## GdIn4Pt (No. 51)
PBE+U results
energy of formation: -0.4 eV per atom

## AuGaLi2 (No. 216), under 5 GPa pressure
DFT (LDA) results
density of states within about 0.2 eV of the Fermi level: 0.284 states/eV per atom
mean Fermi velocity: 10.63 10⁵ m/s

## C3GeSi3Sn (No. 156), +1% uniaxial deformation along [1-100]
DFT-PBEsol results
volume: 14 Å³ per atom

## In2NP (P3m1)
DFT-PBEsol results
lattice constant a: 3.818 Å
lattice constant c: 6.378 Å
density: 5.663 g/cm³
mean distance to the nearest neighbour: 2.266 Å
shortest distance from In to its first shell of neighbours: 2.164 Å
longest distance from In to its first shell of neighbours: 2.550 Å

## BeCdZnSe3 (P3m1)
DFT-PBEsol results
hole mass (harmonic mean over directions): 0.303 m_e
shear modulus (Hill average): 25.25 GPa
Young's modulus (Hill average): 66.71 GPa
elastic constant C11: 94.23 GPa
elastic constant C12: 41.63 GPa

## Cl2F4K2Re (No. 123)
DFT (LDA) results
remark: doubtful
volume: 18 Å³ per atom

## AgSbTi2O6 (R3)
MACE-MPA-0 (machine-learned potential) results
elastic constant C44: 0.72 GPa
Poisson's ratio (Hill average): 0.339

## AlIn5N6 (No. 156)
DFT-PBEsol results
remark: doubtful: the gap is so narrow that the bands may be crossed or inverted
computed smallest direct gap: 0.041 eV

## LaMg (No. 221), lattice parameters set to MgY values
DFT-PBEsol results
remark: without LO-TO splitting
top optical phonon: 237 cm⁻¹

## Au4Cu5Sn3 (No. 156)
DFT-PBEsol results
energy of formation: 0.0 eV per atom

## CdO2Zn (No. 1)
DFT-PBE results
remark: doubtful: it includes the strain energy of another functional's geometry
energy relative to the P3m1 order: -20.31 meV/atom

## Ge3Pb2Si (No. 8)
DFT-PBEsol results
density of states within about 0.2 eV of the Fermi level: 0.106 states/eV per atom

## GaInO3 (No. 12)
rSCAN results
volume: 12 Å³ per atom
experimental value: GaInO3 (P63/mmc): volume = 11.42 Å³/atom (diffraction)

## MoSe4Ta (No. 187)
rev-vdW-DF2 results
volume: 21 Å³ per atom

## Ga3Se2Te (No. 8), (001)-plane biaxial strain: -1.2%
PBE+D3(BJ) results
computed smallest direct gap: 0.543 eV

## H4KN2Rb (No. 6), -1.5% uniaxial deformation along [100]
PET-OMAD-S (machine-learned potential) results
energy relative to the unstrained cell: 0.234 meV/atom
uniaxial stress, positive in tension: -0.376 GPa

## wurtzite aluminium nitride, (10-10)-plane biaxial strain: -2.4%
r²SCAN+D3(BJ) results
lowest optical phonon at the zone centre (negative if imaginary): 249.0 cm⁻¹
mean electronic relative permittivity: 4.146
experimental value: unstrained AlN (P63mc): electronic permittivity = 4.6

## CsBaI3 (Pm-3m)
DFT (LDA) results
remark: doubtful
hole mass (harmonic mean over directions): 1.377 m_e

## S2Se2TiW (No. 187)
optB88-vdW results
density of states within about 0.2 eV of the Fermi level: 0.141 states/eV per atom

## Cd4S3Te (No. 215), +1.6% uniaxial deformation along [111]
DFT-PBEsol results
mean electron mass: 0.08 electron masses

## GeSiSn (No. 8)
revTPSS results
remark: doubtful: it includes the strain energy of another functional's geometry
energy of formation: 0.1 eV per atom

## HgMgSe2 (No. 156)
DFT-PBE results
volume: 29 Å³ per atom

## LiNaS2 (No. 156), (0001)-plane biaxial strain: +0.75%
PBE+D3(BJ) results
computed band gap: 1.3 eV

## MoTi (No. 65)
EAM (force field) results
remark: doubtful: it relaxed to a cell whose proportions differ from the given one's by over 8%
volume: 17 Å³ per atom